Simulation summary

r2SCAN+U gives Bi1 Fe1 O6 Sr2 (space group R3, rhombohedral) a cell volume per atom of 14 Å³/atom.

r2SCAN gives Fe2NiPd2Pt3 (space group Pmmm) a cell volume per atom of 14 Å³/atom.

r2SCAN predicts that In1 O4 V1 (space group I-4, tetragonal) has a cell volume per atom of 23 Å³/atom. When In1 O4 V1 (Cmcm) is measured, the volume is 13.53 Å³/atom (diffraction).

r2SCAN+U predicts that F4 Ni1 V1 (space group I-4m2, tetragonal) has a cell volume per atom of 13 Å³/atom.

r2SCAN+U gives Fe1 K1 O2 (space group P3121, trigonal) a cell volume per atom of 16 Å³/atom. Experiment gives Fe1 K1 O2 (Pbca) a volume of 15.55 Å³/atom (diffraction).

PBE0 predicts that Lu5B3O12 (space group P63/m) has a cell volume per atom of 11 Å³/atom.

r2SCAN gives Ba1 I6 Th1 (space group Pmma, orthorhombic) a cell volume per atom of 43 Å³/atom.

r2SCAN predicts that Ir1 Mg1 Si1 (space group Pnma, orthorhombic) has a cell volume per atom of 15 Å³/atom.

r2SCAN gives Gd1 In1 Zn1 (space group P63/mmc, hexagonal) a cell volume per atom of 23 Å³/atom.

r2SCAN predicts that Cs1 O3 P1 (space group Pnma, orthorhombic) has a cell volume per atom of 20 Å³/atom.

PBE0 predicts that He1 O2 Si1 (space group I-42d, tetragonal) has a cell volume per atom of 13 Å³/atom.

r2SCAN predicts that Na3 O6 Os1 (space group P21, monoclinic) has a cell volume per atom of 13 Å³/atom.

r2SCAN predicts that Hf1 Nb6 P1 Ti2 (space group Cmcm, orthorhombic) has a cell volume per atom of 18 Å³/atom.

r2SCAN predicts that Au1 F4 Sc1 (space group Imma, orthorhombic) has a cell volume per atom of 18 Å³/atom.

r2SCAN gives La(SeO4)Br (space group C2/m) a cell volume per atom of 19 Å³/atom.

PBE gives hP6-WB2 (nonmagnetic calculation) a cell volume per atom of 10 Å³/atom. As measured, WB2 (P6/mmm) has a volume of 8.03 Å³/atom (diffraction).

HSE06 predicts that Li2 O4 W1 (space group P2/c, monoclinic) has a cell volume per atom of 11 Å³/atom. Experimentally, Li2 O4 W1 (C2/c) has a volume of 10.36 Å³/atom (diffraction).

PBE predicts that F6 Rb1 Ta1 (space group P63/mmc, hexagonal) has a cell volume per atom of 27 Å³/atom.

r2SCANh gives B2 Ba1 O6 Zr1 (space group R-3, rhombohedral) a cell volume per atom of 13 Å³/atom. Measurements on B2 Ba1 O6 Zr1 (R3c) find a volume of 13.07 Å³/atom (diffraction).

PBE predicts that Ag1 Gd1 Mg1 Zn1 (space group F-43m, cubic) has a cell volume per atom of 21 Å³/atom.

r2SCANh gives Lu1 O6 Ta1 Th1 (space group Cm, monoclinic) a cell volume per atom of 13 Å³/atom.

HSEsol predicts that NaScSe2 (space group R-3m) has a cell volume per atom of 22 Å³/atom.

r2SCAN predicts that C2 K2 O4 (space group Pbam, orthorhombic) has a cell volume per atom of 14 Å³/atom. When it is measured, the volume is 14.35 Å³/atom (diffraction).

PBE predicts that Ti2Ni4Al3 (space group R-3m) has a cell volume per atom of 14 Å³/atom.

r2SCAN+rVV10 gives S4 Si1 Sr2 (space group P21, monoclinic) a cell volume per atom of 24 Å³/atom.

r2SCAN+U predicts that F2 Fe1 K1 O1 (space group Imma, orthorhombic) has a cell volume per atom of 13 Å³/atom.

PBEsol gives As2 Cu2 O7 (space group C2/m, monoclinic) a cell volume per atom of 12 Å³/atom. As measured, As2 Cu2 O7 (C2/c) has a volume of 12.40 Å³/atom (293 K, diffraction).

HSE06 predicts that O6 Sr1 Te1 Ti1 (space group P312, trigonal) has a cell volume per atom of 14 Å³/atom.

r2SCAN gives Tb7OsPt (space group Cc) a cell volume per atom of 28 Å³/atom.

r2SCAN gives As1 Li1 Mn4 Se3 (space group Cm, monoclinic) a cell volume per atom of 24 Å³/atom.

r2SCAN gives Cd1 Ni1 O6 Pt2 (space group Cmmm, orthorhombic) a cell volume per atom of 11 Å³/atom.

r2SCANh predicts that RbLiHfO3 (space group Cmcm) has a cell volume per atom of 14 Å³/atom.